Simulation summary

| Compound | Symmetry | Case | Theory | Remark | Result | measured |
|---|---|---|---|---|---|---|
| tetragonal BeGeN2 | P-4m2, no. 115 | - | r2SCAN+rVV10 | - | calculated VBM–CBM gap 3.66 eV | BeGeN2 (Pmc21): band gap 4.9 eV (powder, diffuse reflectance) |
| V2O5 | C2/m | - | hybrid DFT (HSE06) | - | calculated min. direct gap 3.31 eV | V2O5 (Pmmn): smallest direct gap 2.3 eV (powder, diffuse reflectance) |
| orthorhombic HfSbTe | Immm, no. 71 | - | Meep, on r2SCAN | - | wire-grid extinction ratio (ER) at λ = 365 nm 43.0 dB; WGP transmittance at 365 nm 62 % | - |
| zinc-blende GaAs | F-43m | - | DFT (r2SCAN) | - | high-frequency dielectric constant ε_∞ 11.64; min. optical phonon freq. (Γ point) 265 cm-1; highest zone-centre phonon wavenumber with the longitudinal-optical (LO) correction 287 cm-1; mean infrared-active phonon frequency 265 cm-1 | electronic permittivity 10.9 (used at 9-11 um) |
| rhombohedral CsBiSc2O6 | R-3, no. 148 | (0001) surface plane | DFT (r2SCAN) | may be polar | surface energy 0.73 J/m^2 | - |
| tetragonal Li2Zn3SnN4 | I-42m, no. 121 | - | hybrid DFT (HSE06) | - | calculated min. direct gap 1.48 eV; calculated band-gap energy (incl. SOC) 1.48 eV; theoretical density 5.72 g/cm³; energy relative to competing phases 74 meV atom⁻¹ | - |
| monoclinic PbGa2O5 | P21/c, no. 14 | - | an optimally tuned hybrid (PBE-based, with a spin-orbit correction) | - | calculated lowest direct band gap minus fundamental band gap from the optimally tuned hybrid 0.01 eV | - |
| PbHfCl6 | R-3 | - | the Bethe-Salpeter equation (on r2SCAN's bands) | - | BSE binding energy of the lowest singlet exciton 0.786 eV; energy offset ΔE of the lowest optically bright exciton from the lowest singlet state 48 meV; offset above S_1 of the lowest singlet exciton that is not optically dark 48 meV; first bright exciton's total oscillator strength 2.39 per nm³; polarization-maximized oscillator strength of the lowest bright excitonic transition 7.2 per nm³; singlet–triplet exchange splitting of the lowest exciton 134.0 meV | - |
| ZnVN2 | I-42d | (213) surface | DFT (r2SCAN) | - | surface energy 1.44 J/m^2 | - |
| rhombohedral Ca4Sc3N5 | R-3m, no. 166 | - | DFT (r2SCAN) | - | atomic volume 16.6 Å3/atom | - |
| antiferroelectric NH4H2PO4 | - | - | r2SCAN+rVV10 | - | total magnetic moment per atom 0.00 μ_B/atom | - |
| orthorhombic MgSiN2 | Pna21 | - | G0W0@r2SCAN, before the exciton | - | one-shot GW bandgap before subtracting the exciton binding energy 6.28 eV | - |
| cubic Zn4P6N12S | I-43m, no. 217 | (321) surface plane | DFT (r2SCAN) | may be polar | surface energy 2.15 J/m^2 | - |
| hexagonal V2Os7C | P63/mmc, no. 194 | - | DFT (r2SCAN) | - | calculated VBM–CBM gap 0.00 eV | - |
| rhombohedral Mg3Cd3In | R3, no. 146 | - | DFT (r2SCAN) | - | theoretical density 5.69 g/cm³; energy relative to competing phases 42 meV atom⁻¹; total density of states (TDOS) at E_F 0.33 per eV per atom | - |
| tetragonal Ba2NiO4 | I4/mmm, no. 139 | - | DFT (r2SCAN) | - | shear modulus μ 48 GPa; Young's modulus 123 GPa | - |
| rhombohedral YGe2Si6O | R-3m, no. 166 | - | DFT (r2SCAN) | - | total magnetic moment per atom 0.00 μ_B/atom | - |
| MoAs2Te2 | P3m1 | (01-13) surface | r2SCAN+rVV10 | may be polar | surface energy 0.77 J/m^2 | - |
| 3R-CuRhO2 | - | temperature: 600, bands: hse06, carriers: holes, doping: 19 | strained cells' stresses (r2SCAN+U) | - | AMSET input longitudinal modulus 242 GPa | - |
| monoclinic Cu2ZrTe2Se | C2/m, no. 12 | - | DFT (r2SCAN) | - | theoretical density 6.31 g/cm³; energy relative to competing phases 0 meV atom⁻¹; E_coh 4.14 eV atom⁻¹ | - |
| tetragonal MgZnTiGeN4 | I-4, no. 82 | - | HSE06, on the structure from r2SCAN | - | ε_∞ (HSE06) 5.54 | - |
| cubic Cu3Ga | Pm-3m, no. 221 | (221) surface plane | DFT (r2SCAN) | - | surface energy 1.42 J/m^2 | - |
| trigonal BaRu2O6 | P-31m, no. 162 | - | derived from displacements and Berry phases for the dielectric response (r2SCAN) | - | lowest polar phonon frequency 92 cm-1 | - |
| rhombohedral LiCuAl7O14H5 | R3m, no. 160 | - | r2SCAN, of the electrons alone, at long wavelengths | - | optical birefringence 0.030; refr. index 1.812 | - |